{"formula": "SrZn2InSi", "sg": "I4mm", "xc": "PET-OMat-S (machine-learned potential)", "B0 [GPa]": 50}
{"formula": "CuSbSn", "sg": "F-43m", "xc": "r2SCAN", "B0 [GPa]": 68}
{"formula": "MgHfPtZn", "sg": "F-43m", "xc": "HSE12s", "B0 [GPa]": 129}
{"formula": "Mn3Pt2", "sg": "P4/mmm", "xc": "r2SCAN", "remark": "not the ground state; doubtful", "B0 [GPa]": 147}
{"formula": "Zr3IrCu2Zn3", "sg": "P-62m", "xc": "PBEsol", "B0 [GPa]": 143}
{"formula": "Li5CdCu4", "sg": "Cmmm", "xc": "PET-OMat-S (machine-learned potential)", "B0 [GPa]": 40}
{"formula": "WC-type niobium(III) nitride", "sg": "P-6m2", "case": "at a pressure of 7.5 GPa", "xc": "r2SCAN", "B0 [GPa]": 364, "expt.": "NbN (hexagonal epsilon, P63/mmc) at ambient pressure: bulk modulus 373 GPa (ceramic, 300 K, ultrasonic measurements)"}
{"formula": "KCaSb", "sg": "P4/nmm", "xc": "PET-OMat-S (machine-learned potential)", "B0 [GPa]": 19}
{"formula": "Co2CrS4", "sg": "P-42m", "xc": "rVV10", "B0 [GPa]": 37}
{"formula": "MgZn4Te4S", "sg": "I-4", "xc": "PBEsol", "B0 [GPa]": 51}
{"formula": "AuInSn", "sg": "R-3m", "xc": "PBEsol", "B0 [GPa]": 75}
{"formula": "Cu2CrS4", "sg": "I-42m", "xc": "rVV10", "B0 [GPa]": 34}
{"formula": "CaScS2", "sg": "R-3m", "xc": "PET-OMat-S (machine-learned potential)", "B0 [GPa]": 75}
{"formula": "zinc-blende magnesium selenide", "case": "at a pressure of 0.5 GPa", "xc": "PET-OMAD-S (machine-learned potential)", "B0 [GPa]": 47, "expt.": "MgSe (Fm-3m): bulk modulus 62.8 GPa (powder, energy-dispersive X-ray diffraction under pressure)"}
{"formula": "Mg3HgO4", "sg": "P-43m", "xc": "PBEsol", "B0 [GPa]": 112}
{"formula": "AlYGaSn", "sg": "Pmmm", "xc": "PBEsol", "B0 [GPa]": 72}
{"formula": "CaSnSeO6", "sg": "P312", "xc": "HSE06", "B0 [GPa]": 113}
{"formula": "Li2YAlSeS3", "sg": "Pm", "xc": "PET-OMat-S+D3(BJ) (machine-learned potential)", "B0 [GPa]": 57}
{"formula": "Ga3AlSeTe2S3", "sg": "Cm", "xc": "PET-OMat-S (machine-learned potential)", "B0 [GPa]": 24}
{"formula": "Hf6Nb2VIn3", "sg": "Cmmm", "xc": "r2SCAN", "remark": "doubtful", "B0 [GPa]": 116}
{"formula": "MnFe2Si3", "sg": "Cmmm", "xc": "PBEsol", "B0 [GPa]": 189}
{"formula": "PtPd6Au", "sg": "Fm-3m", "xc": "EAM (force field)", "B0 [GPa]": 184}
{"formula": "AuAgIn4", "sg": "P4/mmm", "xc": "PET-OMAD-S (machine-learned potential)", "B0 [GPa]": 61}
{"formula": "Ba2SrCa", "sg": "F-43m", "xc": "PBEsol", "B0 [GPa]": 11}
{"formula": "MgTaNi2", "sg": "Fm-3m", "xc": "BEEF-vdW", "B0 [GPa]": 152}
{"formula": "AuGaSTe", "sg": "Cc", "xc": "MACE-MPA-0+D3(BJ) (machine-learned potential)", "B0 [GPa]": 31}
{"formula": "Pd3In", "sg": "Pm-3m", "xc": "r2SCAN", "B0 [GPa]": 162}
{"formula": "HfPd2P2", "sg": "P-3m1", "xc": "PET-OMat-S (machine-learned potential)", "B0 [GPa]": 150}
{"formula": "Nb2Mn", "sg": "I4/mcm", "xc": "MACE-MPA-0 (machine-learned potential)", "B0 [GPa]": 174}
{"formula": "TaS2H", "sg": "R3m", "xc": "MACE-MPA-0+D3(BJ) (machine-learned potential)", "B0 [GPa]": 53}
{"formula": "Ca2ZnNSb", "sg": "P4/mmm", "xc": "PBEsol", "B0 [GPa]": 70}
{"formula": "TiAg2", "sg": "P6/mmm", "xc": "PBEsol", "B0 [GPa]": 131}